Simulation summary

Crystal; Symmetry; Case; Theory; Result; experiment
hafnium zirconium titanium sulfide (HfZrTi2S8); Pm, no. 6; -2.4% equibiaxial strain in (001); DFT-PBEsol; "cell parameter a 6.243 Å; unit-cell parameter b 3.562 Å; cell length c 10.04 Å; crystal density 4.842 g/cm³; mean distance to the closest neighbouring atom 2.448 Å; minimum first-shell coordination distance d_min of S 2.383 Å"; -
barium lead zirconium oxide (BaPbZr2O6); P4/mmm, no. 123; [001] axis strained uniaxially by +0.8%; DFT-PBEsol; "cell parameter a 4.157 Å; cell length c 8.389 Å; crystal density 7.136 g/cm³; mean distance to the closest neighbouring atom 2.254 Å; minimum first-shell coordination distance d_min of Zr 2.076 Å; largest Zr–ligand distance in the first coordination shell 2.118 Å"; -
c-hafnium(IV) oxide; -; -; DFT-PBEsol; "cell parameter a 5.021 Å; crystal density 11.05 g/cm³; mean distance to the closest neighbouring atom 2.174 Å; minimum distance from Hf to any other atom 2.174 Å"; a = 5.125 Å (cubic), density 10.43 g/cm³ (cubic)
InAgPCl; P3m1, no. 156; -; DFT-PBE; "cell parameter a 4.211 Å; cell length c 7.085 Å; crystal density 4.412 g/cm³; mean distance to the closest neighbouring atom 2.497 Å; minimum first-shell coordination distance d_min of Cl 2.646 Å; largest Cl–ligand distance in the first coordination shell 2.774 Å"; -
GeSi5N8; Pm; -2.4% biaxial strain in the (001) plane; DFT-PBE; "cell parameter a 7.536 Å; unit-cell parameter b 2.885 Å; cell length c 7.799 Å; crystal density 3.635 g/cm³; mean distance to the closest neighbouring atom 1.734 Å; minimum first-shell coordination distance d_min of N 1.717 Å"; -
MnP-type NiSi; Pnma; at 4 GPa; DFT (r2SCAN); "cell parameter a 5.089 Å; unit-cell parameter b 3.322 Å; cell length c 5.510 Å; crystal density 6.188 g/cm³; mean distance to the closest neighbouring atom 2.253 Å; minimum first-shell coordination distance d_min of Si 2.253 Å"; "NiSi (B31 (MnP type), Pnma) at ambient pressure: density 5.86 g/cm³; NiSi (Pnma): a = 5.173, b = 3.338, c = 5.605 Å (diffraction, on the paper's own axes)"
MoWS2Se2; Pm, no. 6; -; PBE+D3(BJ); "cell parameter a 5.560 Å; unit-cell parameter b 3.214 Å; cell length c 12.52 Å; crystal density 7.452 g/cm³; mean distance to the closest neighbouring atom 2.444 Å; β angle of the conventional unit cell 90.88 degrees"; -
In8PAs7; I-42m, no. 121; 1 GPa; DFT-PBEsol; "cell parameter a 6.034 Å; cell length c 24.10 Å; crystal density 5.579 g/cm³; mean distance to the closest neighbouring atom 2.597 Å; minimum first-shell coordination distance d_min of P 2.552 Å; largest P–ligand distance in the first coordination shell 2.552 Å"; -
indium gallium antimonide (InGa2Sb3); I-4m2, no. 119; -; DFT-PBEsol; "cell parameter a 4.432 Å; cell length c 18.69 Å; crystal density 5.606 g/cm³; mean distance to the closest neighbouring atom 2.687 Å"; -
GeSb2SeTe3; Cm; -3% biaxial strain in the (010) plane; rev-vdW-DF2; "cell parameter a 26.46 Å; unit-cell parameter b 4.297 Å; cell length c 7.077 Å; crystal density 6.441 g/cm³; mean distance to the closest neighbouring atom 2.874 Å; minimum first-shell coordination distance d_min of Te 2.806 Å"; -
Co21In2B6; Fm-3m; -; DFT-PBE; cell parameter a 10.58 Å; a = 10.58 Å (Cr23C6 type (tau))
zirconium titanium silicide (ZrTiSi4); F222, no. 22; +0.8% equibiaxial strain in (001); DFT-PBE; "cell parameter a 5.007 Å; unit-cell parameter b 8.560 Å; cell length c 8.790 Å; crystal density 4.433 g/cm³; mean distance to the closest neighbouring atom 2.611 Å; minimum first-shell coordination distance d_min of Si 2.592 Å"; -